Calculated properties

Compound  Space group  System  Theory  Remark  Result  lab value
double perovskite La2ZnTiO6(001) surface  -  terminated by half a layer of La2O2 over 2 O, ZnTi, 2 O and La2O2  r²SCAN  -  surface energy 1.84 J/m2  -
BaFe2(P2O7)2  P-1, No. 2  -  r²SCAN+U  -  volume 13.5 Å³/atom  volume = 13.36 Å³/atom (295 K, diffraction)
BaTeS3  Pnma, No. 62  dysprosium at the tellurium position, growth conditions giving the lowest defect formation energy  r²SCAN+rVV10 with HSE06 band edges  further charges may be stable  formation energy with Fermi level in mid gap 1.54 eV  -
Cr0.5Ru0.5Si  P213, No. 198  random mixed crystal  r²SCAN  -  volume 12.7 Å³/atom  -
Pd2In3(10-10) surface  P-3m1, No. 164  terminated by half a layer of In over PdIn  r²SCAN  -  surface energy 1.03 J/m2  -
Sr3P4  Fdd2, No. 43  germanium at the phosphorus position, crystallographic site 16b, atomic coordinates (0.08, 0.5, 1.0)  r²SCAN+rVV10 with HSE06 band edges  -  zero phonon line (hole capture at charge -1) 0.79 eV; relaxation energy (hole capture at charge -1) 0.24 eV; mean phonon energy (hole capture at charge -1) 27 meV; lower bound on the Huang Rhys factor (hole capture at charge -1) 9.1; classical barrier to nonradiative capture (hole capture at charge -1) 0.30 eV; emission peak if radiative (hole capture at charge -1) 0.54 eV  -
Fe0.5Ni0.5TiO3  R-3, No. 148  random mixed crystal  r²SCAN+U  -  mean nearest neighbour distances (Ni–O) 2.09 Å; mean nearest neighbour distances (Fe–O) 2.13 Å  -
Ca5Ga6O14  Cmc21, No. 36  gallium self-interstitial, growth conditions giving the lowest defect formation energy  r²SCAN with HSE06 band edges  further charges may be stable  formation energy with Fermi level at valence band top (charge +3) -6.53 eV; formation energy with Fermi level at valence band top (charge +2) -3.24 eV; formation energy with Fermi level at valence band top (charge +1) -0.77 eV  -